Calculated properties

Q: What does SevenNet-0 (machine-learned potential) give for ordered Ge0.25Si0.75 [Imm2, orthorhombic]?
A: The frequency of the lowest Γ-point optical mode (negative values denote imaginary frequencies) is 95.57 cm^-1.

Q: What does DFT (r2SCAN) give for a sheet of NbWReS6 (+1.2% biaxial strain in its plane)?
A: The hole effective mass (harmonic mean over directions) is 3.516 m_0, the strain energy per atom is 4.355 meV atom⁻¹ and the avg. in-plane σ2D (tension > 0) is 2.030 N/m.

Q: What does HSE06@PBE give for Ag2CO3 [P21/m] (-2.4% uniaxial strain along [010], other dimensions held)?
A: The calculated Eg is 1.82 eV.
Measurements on unstrained Ag2CO3 (monoclinic, P21/m) find a band gap of 2.5 eV.

Task: estimate the DFT (PBEsol) result for AlSnTe2 [P4/mmm] (remark: without LO-TO splitting).
Answer: highest phonon wavenumber at q = 0 (without LO–TO splitting) 114 cm^-1

Q: What does DFT (PBEsol) give for Co3C [Pnma] (-1.2% uniaxial strain along [100])?
A: The lattice constant a is 4.819 Å, the unit-cell parameter b is 6.609 Å, the lattice parameter c is 4.380 Å, the density ρ is 8.992 g/cm³, the average nearest-neighbor distance is 1.922 Å and the minimum first-shell coordination distance d_min of C is 1.899 Å.
In experiments on Co3C (Pnma), a = 4.993, b = 6.707, c = 4.444 Å (diffraction reference data, on the paper's own axes). In experiments on unstrained Co3C (Pnma), the density is 8.4 g/cm³.

Q: What does DFT (r2SCAN) give for In6SbAs5 [P3m1, trigonal] (uniaxially strained by -1% along [0001])?
A: The strain energy per atom is 0.844 meV atom⁻¹ and the longitudinal stress in uniaxial tension (+) or compression (−) is -0.901 GPa.

Q: What does DFT (r2SCAN) give for CuIn5Se8 [F-43m, cubic]?
A: The lattice constant a is 11.27 Å, the density ρ is 5.898 g/cm³ and the average nearest-neighbor distance is 2.596 Å.

Q: What does DFT (r2SCAN) give for HfSnSi2O8 [Pm] (+3% biaxial strain in the (001) plane, other dimensions held)?
A: The hole effective mass (harmonic mean over directions) is 1.795 m_0.